Simulation summary

Na2NiAs2 (Cmcm) was studied in PET-OMat-S (machine-learned potential), where its formation energy equals -0.4 eV/atom.

NiAs-type CrTe (P63/mmc) was studied in PBE (remark: not the ground state), where its volume equals 22 Å³/atom. In the lab, CrTe (P63/mmc) shows a volume of 21.31 Å³/atom (diffraction).

tetragonal Zr₃Si₅C₈ (P4̄) (+0.5% (100) biaxial strain) was studied in LDA, where its computed band gap equals 0.3 eV.

monoclinic ZrCl₄ (P2/c) (6 GPa) was studied in r2SCAN+D3(BJ), where its volume equals 22 Å³/atom. Experiment gives ZrCl4 (Pa-3) at ambient pressure a volume of 27.48 Å³/atom (diffraction).

A 2D sheet of MoS₂ (uniaxially strained by +3% along a shortest lattice vector) was studied in r2SCAN, where its mean electron effective mass equals 0.40 m_e.

tetragonal ZnPbS₂ (P4mm) was studied in r2SCAN (remark: doubtful), where its density of states within about 0.2 eV of the Fermi level equals 0.079 states/eV per atom.

orthorhombic Hf₂ZrO₆ (Immm) (9 GPa) was studied in r2SCAN, where its volume equals 10 Å³/atom.

Within rigid-ion Morse (force field), orthorhombic Sn₂GeSiO₈ (Cmmm) (uniaxial strain ε = -1.2% along [001]) is found to have a volume of 10 Å³/atom.

Within PBEsol, trigonal Si₃CSn₂ (P3m1) (2 GPa) is found to have a volume of 20 Å³/atom.

Within optB88-vdW, CdZn5S3Se3 (P3m1) is found to have a hole mass (harmonic mean over directions) of 0.301 m_e.

L12 Fe₃Ni (Pm3̄m) (lattice fixed to that of Fe₃Pt) was studied in PW91, where its density of states within about 0.2 eV of the Fermi level equals 1.278 states/eV per atom, its mean Fermi velocity equals 2.721 10⁵ m/s, its spin polarisation near the Fermi level equals -49.91 % and its largest spin moment on one atom equals 2.525 μB.

Within PET-MAD-S 1.6 (machine-learned potential), cubic SbO₂ (Fm3̄m) is found to have a longitudinal speed of sound in a polycrystal of 6.725 km/s, a transverse speed of sound in a polycrystal of 3.544 km/s and an elastic Debye temperature of 511.9 K.

ScGaTe2H2 (Pmm2) was studied in PBE (remark: doubtful: it includes the strain energy of another functional's geometry), where its formation energy equals -0.3 eV/atom.

ZrSi2O6 (C222) (at 3 GPa) was studied in LAK, where its mean electron effective mass equals 0.56 m_e.

Within PBEsol, orthorhombic Mg₂Hg₃SeTe₄ (Imm2) (lattice fixed to that of Cd₂Hg₃SeTe₄) (remark: doubtful: the gap is so narrow that the bands may be crossed or inverted) is found to have a computed smallest direct gap of 0.108 eV.

trigonal LuYO₃ (P3m1) (+2% (0001) biaxial strain) was studied in PBE, where its computed band gap equals 4.0 eV.

β-Si₃N₄ was studied in BLYP, where its mean electron effective mass equals 0.51 m_e. Measurements on Si3N4 (amorphous) find an electron mass of 0.5 m_e (film, approximate value).

PdNi3GeSi3 (Pm) (+2% biaxial strain in the (100) plane) was studied in PBEsol, where its density of states within about 0.2 eV of the Fermi level equals 0.301 states/eV per atom, its energy relative to the unstrained cell equals 8.343 meV/atom and its mean in-plane stress, positive in tension equals 4.861 GPa.

monoclinic ZnSnF₆ (Pm) (-1% (100) biaxial strain) was studied in PBE+D3(BJ), where its volume equals 13 Å³/atom. Measurements on unstrained ZnSnF6 (R-3) find a volume of 13.55 Å³/atom (diffraction).

monoclinic CoMoGe₂ (P2₁) (uniaxial strain ε = -1% along [010]) was studied in PBEsol, where its density of states within about 0.2 eV of the Fermi level equals 0.836 states/eV per atom, its energy relative to the unstrained cell equals 1.044 meV/atom and its uniaxial stress, positive in tension equals -2.414 GPa.

Within PBE, orthorhombic SrNi₂P₄ (Fddd) is found to have a volume of 17 Å³/atom.

Within HSE06@PBE, tetragonal Sr₂AgGaO₄ (P4/mmm) is found to have a computed band gap of 2.8 eV.

Within PBEsol, InAlO3 (R3c) is found to have an elastic constant C13 of 92.35 GPa, an elastic constant C33 of 250.9 GPa and an elastic constant C44 of 93.60 GPa.

Within r2SCAN, monoclinic SnHg₃Se₃Te (Pm) (remark: doubtful: it includes the strain energy of another functional's geometry) is found to have a formation energy of -0.2 eV/atom.